1. Tl3Fe2Cl8 (#2): r2SCAN+U+rVV10 net magnetization 0.69 μ_B/atom
2. Tl2PuS3 (#11): r2SCAN+rVV10 heat of formation -1.14 eV atom⁻¹
3. CsKZn2Sb2 (P-3m1): r2SCAN+rVV10 d_NN(Zn–Sb) 2.61 angstrom, d_NN(K–Zn) 3.66 angstrom, d_NN(Cs–Sb) 3.97 angstrom
4. Y4ZnTe3 (#65): r2SCAN+rVV10 bulk modulus K 62 GPa
5. Rb6CuSi2O8 (#2): r2SCAN+U average spin moment per Cu atom including induced moments 1 μB
6. BaSrSn2Sb (#44): r2SCAN+rVV10 Ba 5p orbital occupancy per atom 6.0, occupied Ba 5p band centre relative to E_F -13.90 eV, Sn 5s orbital occupancy per atom 1.5, occupied Sn 5s band centre relative to E_F -7.46 eV, Sn 5p orbital occupancy per atom 3.2, occupied Sn 5p band centre relative to E_F -2.42 eV
7. Sr3PtZn3 (#12): r²SCAN DOS at E_F 0.62 per eV per atom
8. CoSb2S2O4F12 (#2): r2SCAN+U+rVV10 electron effective mass m_n* (density of states) 8.3 m_0, N_c at room temperature 6e+20 cm⁻³, energy distance to the next-lowest conduction band with the same spin orientation 0.05 eV, energy offset to the CBM of the other spin channel 0.01 eV, effective hole mass for density of states calculations 19 m_0, effective density of states at the valence band edge at room temperature 2e+21 cm⁻³
9. VP4O12 (P21): r2SCAN+U EFG V_zz (V) 4.20 ×10²¹ V/m², EFG asymmetry parameter η at the V site 0.32, magnitude of the V quadrupole coupling constant 5.28 MHz, highest-frequency V NQR line 1.12 MHz
10. LiTiF5 (#71): r2SCAN shifted to the HSE06 gap zero-frequency electronic refractive index 1.53, electronic contribution to the dielectric constant 2.34, optical constant n at 589 nm 1.55, birefringence Δn at long wavelengths 0.113, double refraction for 589 nm light 0.122, V_d 44
11. Zr3Ni4Sb2As2 (#121): r²SCAN dE_g/dP -1.0 meV/GPa, theoretical band gap volume deformation potential 0.13 eV, theoretical volume deformation potential of the minimum direct band gap -0.37 eV, K 122 GPa
12. K2DyBiSe4 (P2/m): HSE (remark: 4f levels left out) theoretical direct band gap 2.58 eV
13. Gd2SnAt2 (#164): r2SCAN+rVV10 hole effective mass in the ab plane 0.69 m_0, hole effective mass along the c axis 8.4 m_0
14. Cu2Mn3Ti(PO4)6 (#1): HSE theoretical energy gap 2.10 eV
15. Fr3Ca2H7 (#139): r²SCAN modulus of rigidity 12.4 GPa, modulus of elasticity 30.5 GPa, Poisson's ratio (μ) 0.23, crystallographic density D_x 4.65 g cm⁻³, K 18.5 GPa, universal elastic anisotropy (A_U) 0.52
16. Y2NiAu3Ga4 (#115): r²SCAN mean Y Bader volume 16.2 Å³, mean Ni Bader volume 15.9 Å³, mean Au Bader volume 25.5 Å³, mean Ga Bader volume 15.6 Å³
17. SrLa2AlN (#123): r2SCAN+rVV10 average volume per atom 26.9 Å³/atom
18. La2Cu2AsO2Te (#99): r²SCAN volume-normalized absorption cross section of a small nanosphere in water (400–700 nm) 2.7 μm²/μm³, volume-normalized absorption cross section of a small nanosphere in water (700–1350 nm) 12 μm²/μm³
19. Fe2CoInN (P4/mmm): r2SCAN with spin–orbit coupling magnetic anisotropy constant K -0.94 MJ/m³, magnetic anisotropy energy (MAE) -0.11 meV per magnetic atom, magnetization due to electron spin 1.09 T
20. Hf2RuPt5 (#55), 99Ru Mössbauer spectrum: r²SCAN Ru IS vs. Ru metal -0.33 mm/s, ruthenium nuclear quadrupole coupling e²Qq -0.22 mm/s, EFG V_zz (Ru) -2.82 ×10²¹ V/m², EFG asymmetry parameter η at the Ru site 0.09
21. ordered CsI0.75Br0.25 (#65): r2SCAN+rVV10 d_NN(Cs–Br) 3.69 angstrom, d_NN(Cs–I) 3.78 angstrom
22. 1T-germanium diiodide: HSE theoretical energy gap 2.58 eV [lab value: band gap 2.59 eV (optical measurement)]
23. SrCaMnTiO6 (#99): r2SCAN+U bulk modulus K 184 GPa
24. ScHfZr2 (#160): r²SCAN local magnetic moment on Sc 0.31 μB, local magnetic moment on Hf 0.04 μB